MgTiPtIr [F-43m]; r²SCAN; calculated band gap 0.00 eV
hexagonal Pt$_5$W [P$\bar{6}$2m, hexagonal], at a pressure of 6 GPa; LDA; calculated band gap 0.00 eV
rhombohedral ordered AlP$_{0.8}$Sb$_{0.2}$ [R3m, rhombohedral]; LAK; calculated band gap 0.50 eV
ZrCdGa2 [P4/mmm], at 1.5 GPa; r2SCAN+SOC; calculated band gap 0.00 eV
trigonal In$_6$N$_2$PAs$_3$ [P3m1, trigonal]; HSE; calculated band gap 0.00 eV
trigonal ZrHf$_5$O$_3$ [P31m, trigonal]; GGA-PBEsol; calculated band gap 0.00 eV
monoclinic lithium platinate [C2/m, monoclinic], uniaxial [100] strain of +2.25%, laterally clamped; rVV10; calculated band gap 1.97 eV; vs experimental value: unstrained Li2PtO3 (C2/m): band gap = 2.3 eV (UV-visible reflectance)
hexagonal MgYB$_4$ [P6/mmm, hexagonal], superlattice with 1/1 periodicity; HSE; calculated band gap 0.00 eV
trigonal Ca$_2$SrP$_2$ [P$\bar{3}$m1, trigonal]; PBE0; calculated band gap 3.01 eV
orthorhombic aluminium(II) oxide [Imm2, orthorhombic]; SG4; calculated band gap 2.06 eV
hexagonal InTaS$_2$ [P$\bar{6}$m2, hexagonal], uniaxial [0001] strain of +1.2%; HSEsol; calculated band gap 0.00 eV
lithium fluoride; r²SCAN; calculated band gap 10.33 eV; vs experimental value: band gap = 13.7 eV (rock salt, mostly low-temperature values)
hexagonal RbC [P$\bar{6}$2m, hexagonal]; DSH; calculated band gap 6.86 eV
cubic lithium hexahydridoplatinate(IV) [Fm$\bar{3}$m, cubic]; optB88-vdW; calculated band gap 2.94 eV
orthorhombic ZnHg$_2$SeTe$_2$ [Imm2, orthorhombic], uniaxial [100] strain of -1.2%; HSE; calculated band gap 0.31 eV
tetragonal In$_3$AuBa [I4mm, tetragonal], biaxially strained by +2% in the (110) plane, cell otherwise fixed; HSE; calculated band gap 0.00 eV
orthorhombic ordered Cd$_{0.4}$Hg$_{0.6}$S$_{0.6}$Se$_{0.4}$ [Imm2, orthorhombic], (001) biaxial strain, ε = -1.2%; HSE12s; calculated band gap 0.81 eV
cubic Ir$_3$Sc [Pm$\bar{3}$m, cubic], at the lattice parameters of TiIr$_3$; HSE; calculated band gap 0.00 eV
tetragonal Au$_2$VNb [P4/mmm, tetragonal], (110) biaxial strain, ε = -1.5%; HSE03; calculated band gap 0.00 eV
In2GaAlO6 [P-6m2], at 10 GPa; TASK; calculated band gap 3.87 eV
cubic Zr$_4$C$_3$N [Pm$\bar{3}$m, cubic], at the lattice parameters of Ti$_4$C$_3$N; HSE; calculated band gap 0.00 eV
tetragonal CdPb$_4$S$_5$ [I4, tetragonal]; GGA-PBEsol; calculated band gap 0.76 eV
tetragonal BiYO$_2$Se [I4mm, tetragonal]; HSE; calculated band gap 2.35 eV
CdB2GeO6 [R-3]; HSE; calculated band gap 5.43 eV
monoclinic TiMoZr$_2$Si$_4$ [Pm, monoclinic]; HISS+SOC; calculated band gap 0.00 eV
Fr2LiTl3Cl6 [Amm2]; HISS+SOC; calculated band gap 3.79 eV
tetragonal ZnNi$_2$Au [I$\bar{4}$m2, tetragonal]; r²SCAN; calculated band gap 0.00 eV
monoclinic ordered SnSSe$_{0.5}$Te$_{0.5}$ [Pm, monoclinic]; HSE06+D3(BJ); calculated band gap 0.47 eV
V2Pb [I4/mmm]; LDA; calculated band gap 0.00 eV
monoclinic ordered Sr$_{0.5}$Ca$_{0.5}$S$_2$ [P2/c, monoclinic]; HSE; calculated band gap 2.66 eV
hexagonal ordered W$_{0.75}$Mo$_{0.25}$Se$_2$ [P$\bar{6}$m2, hexagonal]; PBE0; calculated band gap 2.10 eV
cubic RuZrSe [F$\bar{4}$3m, cubic]; WC; calculated band gap 0.00 eV